Simulation summary

zinc-blende mercury selenide was studied in AM05, where its elastic constant C33 equals 59.3 GPa, its elastic constant C44 equals 23.7 GPa and its elastic constant C66 equals 23.7 GPa. As measured, it has a C44 of 22 GPa (single crystal, 298 K).
HfGeO4 [I41/a] was studied in PBE0, where its average volume per atom equals 10 Å^3/atom. As measured, it has a volume of 10.34 Å³/atom (diffraction).
Within B3LYP, orthorhombic barium bromide [Pnma, no. 62] (cell and ions relaxed in r2SCAN+rVV10) is found to have a calculated smallest direct band-gap energy Eg,dir of 5.77 eV.
Within r²SCAN, Ca5(BO3)3F [Cm, no. 8] is found to have an average volume per atom of 13 Å^3/atom. Measurements on it find a volume of 12.59 Å³/atom (diffraction).
rock-salt praseodymium arsenide was studied in SCAN, where its unit-cell parameter a equals 6.078 Å. Measurements on PrAs (Fm-3m) find a = 6.01 Å (NaCl type, 298 K).
Within revPBE+D3, Pb7O4(BO3)Br3 [C2/c, no. 15] is found to have a formation energy per atom of -1.3 eV atom⁻¹.
ZnSO4·7H2O [P2_12_12_1, no. 19] was studied in optB88-vdW, where its formation energy per atom equals -1.1 eV atom⁻¹. When it is measured, the formation enthalpy is -3077 kJ/mol for ZnSO4(H2O)7 (orthorhombic).
BaEu2ZnO5 [Pnma, no. 62] was studied in HSE, where its calculated smallest direct band-gap energy Eg,dir equals 3.13 eV.
Within HSE, Bi2Fe4O9 [Pbam] is found to have a spin magnetic moment of Fe of 3.99 Bohr magnetons and a spin magnetic moment of O of 0.18 Bohr magnetons. Experimentally, Bi2Fe4O9 (Pbam) has an ordered moment of 3.52 μB (single crystal, for Fe, 15 K, single-crystal neutron diffraction).
Within r²SCAN+D3, NaInTe2 [I4/mcm, no. 140] is found to have a unit-cell parameter a of 8.265 Å and a c lattice constant of 7.192 Å. Experiment gives it a = 8.33 Å.
gadolinium iron borate (GdFe3(BO3)4) [R32, no. 155] was studied in rev-vdW-DF2, where its calculated band-gap energy equals 1.0 eV.
rock-salt sodium bromide was studied in PET-MAD (a learned potential that was trained on r²SCAN), at its own relaxed structure and not DFT's, where its formation energy per atom equals -1.8 eV atom⁻¹. In experiments on it, the formation enthalpy is -361 kJ/mol, or -1.87 eV/atom (cubic, 298 K).
Within revPBE, tetragonal triuranium silicide is found to have a formation energy per atom of -0.3 eV atom⁻¹. In the lab, it shows a formation enthalpy of -100 kJ/mol (fluorine bomb calorimetry).
Within revPBE+D3, half-Heusler LiCdP [F-43m, no. 216] is found to have a unit-cell parameter a of 5.969 Å. Experiment gives it a = 6.096 Å (MgAgAs type).
green phase BaSm2CuO5 was studied in HSEsol (remark: in its own antiferromagnetic order; 4f moments left out), where its magnetization M equals 0.0 μB/atom.
CeNiC2 [Amm2, no. 38] was studied in GGA-PBEsol, where its average volume per atom equals 13 Å^3/atom.
Within GGA-PBEsol, Cs2PdSe8 [I4_1/acd, no. 142] is found to have an average volume per atom of 32 Å^3/atom.
Within revTPSS, BaMn2Sb2 [I4/mmm, no. 139] (remark: in its own antiferromagnetic order) is found to have a magnetization M of 0.0 μB/atom.
Within rVV10, MnSO4 [Cmcm] is found to have an average volume per atom of 12 Å^3/atom. Experiment gives it a volume of 12.09 Å³/atom (diffraction).
Within r²SCAN+rVV10, La3Si2 [P4/mbm] is found to have a formation energy per atom of -0.7 eV atom⁻¹.
beryllonite (NaBePO4) [P21/c] was studied in HSE, where its unit-cell parameter a equals 8.148 Å, its b lattice parameter equals 7.827 Å, its c lattice constant equals 16.374 Å and its β equals 119.76 degrees.
Within HSEsol, orthorhombic calcium chloride [Pnnm, no. 58] is found to have a calculated band-gap energy of 6.9 eV. Measurements on it find a band gap of 10.5 eV (single crystal, XPS and quantum yield).
PbCrO4 [P21/c] was studied in r²SCAN, where its compression modulus equals 48 GPa. When it is measured, the bulk modulus is 57 GPa (powder, 295 K, X-ray diffraction in a diamond cell).
Within r²SCAN, alpha-tin [Fd-3m, no. 227] is found to have a zone-center transverse-optic mode frequency ωTO of 188 cm-1 and a longitudinal-optical (LO) phonon frequency at the Brillouin zone center of 188 cm-1. Experiment gives it a zone-centre TO phonon of 197 cm⁻¹ (α, 300 K) and a zone-centre LO phonon of 197 cm⁻¹ (α-Sn, diamond structure, degenerate with TO).